{"compound": "trigonal Ba2S3Sr", "space_group": "P-3m1, No. 164", "method": "DFT (PBEsol)", "atomic volume [Å³/atom]": 30.0}
{"compound": "Mo3S3Se2Te", "space_group": "Cm", "method": "r2SCAN+D3(BJ)", "atomic volume [Å³/atom]": 20.1}
{"compound": "rhombohedral lanthanum orthoferrite", "method": "r2SCAN meta-GGA", "atomic volume [Å³/atom]": 12.2, "measured": "LaFeO3 (Pnma): volume 12.11 Å³/atom (diffraction)"}
{"compound": "rhombohedral Ir3PbSn2", "space_group": "R32, No. 155", "method": "HSE06 hybrid DFT", "atomic volume [Å³/atom]": 19.7}
{"compound": "monoclinic BeCd3S2Te2", "space_group": "Cm, No. 8", "method": "r2SCAN meta-GGA", "atomic volume [Å³/atom]": 26.5}
{"compound": "triclinic Ge3N4O2Si", "space_group": "P1, No. 1", "method": "DFT (PBEsol)", "atomic volume [Å³/atom]": 12.8}
{"compound": "trigonal La3LuO6", "space_group": "P3m1, No. 156", "method": "r2SCAN+SOC", "atomic volume [Å³/atom]": 15.5}
{"compound": "AgLaSn", "space_group": "I4/mmm", "method": "r2SCAN meta-GGA", "atomic volume [Å³/atom]": 27.2}
{"compound": "MnTiF6", "space_group": "Fm-3m", "system": "+1% uniaxial strain along [111]", "method": "MS-B86bl", "atomic volume [Å³/atom]": 16.3}
{"compound": "trigonal GaSe3Sn", "space_group": "P-31m, No. 162", "system": "+0.75% (0001) biaxial strain", "method": "rVV10", "atomic volume [Å³/atom]": 27.3}
{"compound": "AgCuCdSiSe4", "space_group": "I-4", "method": "r2SCAN+D3(BJ)-ATM", "atomic volume [Å³/atom]": 23.6}
{"compound": "trigonal AlGe2MgY", "space_group": "P3m1, No. 156", "method": "HSE06 hybrid DFT", "atomic volume [Å³/atom]": 21.8}
{"compound": "hexagonal InScSe2", "space_group": "P6_3/mmc, No. 194", "system": "+2% (0001) biaxial strain", "method": "PET-OMat-S (machine-learned potential)", "atomic volume [Å³/atom]": 26.5}
{"compound": "tetragonal AlCuNi4P", "space_group": "P4/mmm, No. 123", "method": "r2SCAN meta-GGA", "atomic volume [Å³/atom]": 11.4}
{"compound": "tetragonal BeTe4Zn3", "space_group": "I-42m, No. 121", "method": "r2SCAN meta-GGA", "atomic volume [Å³/atom]": 27.0}
{"compound": "monoclinic Ga4S2Se3", "space_group": "C2/m, No. 12", "method": "DFT (PBEsol)", "atomic volume [Å³/atom]": 19.8}
{"compound": "rhombohedral aluminium carbide", "system": "uniaxially strained by -4.5% along [1-100]", "method": "optB88-vdW", "atomic volume [Å³/atom]": 11.3, "measured": "unstrained Al4C3 (R-3m): volume 11.42 Å³/atom (diffraction)"}
{"compound": "orthorhombic CaTe3", "space_group": "Aea2, No. 41", "method": "MACE-MPA-0 (machine-learned potential)", "atomic volume [Å³/atom]": 34.5}
{"compound": "orthorhombic BaGe2O3", "space_group": "Imma, No. 74", "method": "r2SCAN meta-GGA", "atomic volume [Å³/atom]": 18.7}
{"compound": "ZrIrCoAl", "space_group": "F-43m", "system": "+2.4% biaxial strain in the (001) plane", "method": "MACE-MPA-0 (machine-learned potential)", "atomic volume [Å³/atom]": 15.4}
{"compound": "LiLaScCd", "space_group": "F-43m", "method": "DFT (PBEsol)", "atomic volume [Å³/atom]": 24.9}
{"compound": "monoclinic CH5NO2", "space_group": "Pc, No. 7", "system": "at a pressure of 1 GPa", "method": "r2SCAN+D3(BJ)-ATM", "atomic volume [Å³/atom]": 8.0}
{"compound": "trigonal C3CrSiTa", "space_group": "P3m1, No. 156", "method": "HISS", "atomic volume [Å³/atom]": 12.0}
{"compound": "monoclinic In2SSe5Y2", "space_group": "Cm, No. 8", "system": "uniaxially strained by -1.5% along [001]", "method": "r2SCAN+D3(BJ)", "atomic volume [Å³/atom]": 28.0}
{"compound": "MgZnYSi2", "space_group": "Pmmm", "method": "DFT-LDA", "atomic volume [Å³/atom]": 17.8}
{"compound": "zircon-type scandium orthovanadate", "method": "DFT-LDA", "atomic volume [Å³/atom]": 11.2, "measured": "volume 11.79 Å³/atom (296 K, diffraction)"}
{"compound": "wurtzite aluminium arsenide", "system": "uniaxially strained by -2.4% along [0001]", "method": "PET-MAD-S 1.6 (machine-learned potential)", "atomic volume [Å³/atom]": 22.6, "measured": "unstrained AlAs (F-43m): volume 22.67 Å³/atom (diffraction)"}
{"compound": "monoclinic As3Ga3InN", "space_group": "Pm, No. 6", "system": "uniaxially strained by +2.4% along [001]", "method": "r2SCAN meta-GGA", "atomic volume [Å³/atom]": 20.9}
{"compound": "InGa2Al2Sb5", "space_group": "I-4m2", "method": "PBEsol+D3(BJ)", "atomic volume [Å³/atom]": 29.1}
{"compound": "Ba5Se4Te", "space_group": "I4/m", "method": "r2SCAN+rVV10", "atomic volume [Å³/atom]": 37.5}
{"compound": "HfNiSi4", "space_group": "C2/m", "method": "DFT-LDA", "atomic volume [Å³/atom]": 14.9}
{"compound": "rhombohedral CdPb3Se3Te", "space_group": "R3m, No. 160", "method": "HSEsol", "atomic volume [Å³/atom]": 27.8}